Formula & Space group & Case & observed & Theory & V/N [Å^3/atom] \\
\hline
fcc gold & - & -1.2% [110] uniaxial strain & unstrained Au (Fm-3m): volume = 16.96 Å³/atom (diffraction) & PET-OMat-S (machine-learned potential) & 17.9 \\
Y4AuZn & P4/mmm & - & - & BEEF-vdW & 26.7 \\
zinc telluride & P6₄22, no. 181 & -1% (10-10) biaxial strain & unstrained ZnTe (F-43m): volume = 28.22 Å³/atom (diffraction) & DFT (PBEsol) & 24.8 \\
stannite-type Cu₂HgSiTe₄ & - & - & - & DFT (PBEsol) & 27.4 \\
Pt₄Cu₃AgPb₈ & P-3m1, no. 164 & - & - & MACE-MPA-0 (machine-learned potential) & 23.2 \\
CoPdPt₆Ni₆ & Cm, no. 8 & - & - & EAM (force field) & 12.9 \\
SrSnS₃ & Pm-3m, no. 221 & - & - & DFT (r2SCAN) & 25.1 \\
BaBi₂In₂O₇ & R32, no. 155 & - & - & MACE-MPA-0 (machine-learned potential) & 22.1 \\
Cr₇Si & Pm-3, no. 200 & - & - & DFT (LDA) & 11.0 \\
Mn2Zn3Al3 & Pmmm & - & - & PET-OMat-S (machine-learned potential) & 13.9 \\
NbW4Mo5 & P4/mmm & -1% uniaxial strain along [001] & - & PET-MAD-S 1.6 (machine-learned potential) & 16.0 \\
face-centered cubic argon & - & - & - & vdW-DF3-opt2 & 35.6 \\
Ca₂V₂Ni₁₁Pd & I4/mmm, no. 139 & at 2 GPa & - & DFT (r2SCAN) & 12.4 \\
SrPt₂PbGe & P4/nmm, no. 129 & - & - & r2SCAN+SOC & 22.1 \\
Ti₃MoPb₂ & Cmmm, no. 65 & - & - & hybrid DFT (HSE06) & 18.3 \\
Sr₂YO₃F & P4/nmm, no. 129 & - & - & DFT (PBEsol) & 16.7 \\
Ba₃SrTa₂O₉ & P6₃/m, no. 176 & at 3 GPa & Ba3SrTa2O9 (P63/m) at ambient pressure: volume = 16.35 Å³/atom (diffraction) & MACE-MPA-0 (machine-learned potential) & 16.5 \\
cinnabar cadmium(II) telluride & P3₁21, no. 152 & - & CdTe (F-43m): volume = 34.01 Å³/atom (diffraction) & PET-MAD-S 1.6+D3(BJ) (machine-learned potential) & 30.7 \\
metallic rhodium & Cmcm, no. 63 & - & Rh (Fm-3m): volume = 13.75 Å³/atom (diffraction) & DFT (PBEsol) & 13.7 \\
3R-AgScO₂ & - & - & - & B3LYP & 14.2 \\
Ge₂Si₂C & Imm2, no. 44 & - & - & DFT (PBEsol) & 16.9 \\
paraelectric lithium metatantalate & - & - & LiTaO3 (R3c): volume = 10.56 Å³/atom (diffraction) & DFT (r2SCAN) & 10.6 \\
ScNi₂Al₅ & Immm, no. 71 & - & - & DFT (PBEsol) & 15.4 \\
V₅Ge₃ & P6₃/mcm, no. 193 & -1.5% (0001) biaxial strain & unstrained V5Ge3 (P63/mcm): volume = 14.23 Å³/atom (diffraction) & DFT (PBEsol) & 13.3 \\
CuAuLi₈ & I4₁/a, no. 88 & -0.5% (001) biaxial strain & - & HSE12s & 16.5 \\
MgCd₃S₂Se₂ & R3m, no. 160 & - & - & DFT (r2SCAN) & 26.4 \\
strontium acetylide-II & - & - & volume = 19.25 Å³/atom (diffraction) & PET-OMat-S (machine-learned potential) & 19.5 \\
HgZn₄SeTe₄ & Cm, no. 8 & - & - & DFT (PBEsol) & 27.9 \\
RhPtAg2Al4 & P4mm & - & - & hybrid DFT (HSE06) & 15.1 \\
Ag₂HfSe₃ & C2/m, no. 12 & - & - & DFT (r2SCAN) & 23.9 \\
NbMo₂Se₂Te₄ & P3m1, no. 156 & - & - & rVV10 & 26.0 \\
Y₆P₃As₂Bi & C2/m, no. 12 & - & - & DFT (r2SCAN) & 24.8 \\